DFT results

Compound & Space group & System & Functional & Volume [Å³/atom] & observed \\
\hline
Ge$_2$Si$_2$Ti$_3$Zr & Pmm2, #25 & - & DFT (PBE) & 16.4 & - \\
HfTi$_3$Si$_4$ (hafnium titanium silicide) & Pmn2$_1$, #31 & - & PET-MAD-S 1.6 (machine-learned potential) & 15.4 & - \\
Sc-Ta-Mo compound ScTaMo$_4$ & F$\bar{4}$3m, #216 & - & PET-OMat-S (machine-learned potential) & 17.6 & - \\
SrZrZn$_4$Sb$_4$ (strontium zirconium zinc antimonide) & P2/m, #10 & (001)-plane biaxial strain: -1.5% & DFT (PBEsol) & 24.0 & - \\
Na$_2$TaNbO$_6$ (sodium tantalum niobium oxide) & R3, #146 & (0001)-plane biaxial strain: -2% & SevenNet-l3i5 (machine-learned potential) & 13.0 & - \\
B2 MgAu & Pm-3m & - & DFT (r2SCAN) & 17.4 & volume = 17.48 Å³/atom (diffraction) \\
Cl$_6$CsGe$_2$Rb & P4/mmm, #123 & - & DFT (PBEsol) & 28.1 & - \\
zinc-blende GaAs & F-43m & -0.75% biaxial strain in the (001) plane & RPBE & 24.5 & unstrained GaAs (F-43m): volume = 22.59 Å³/atom (diffraction) \\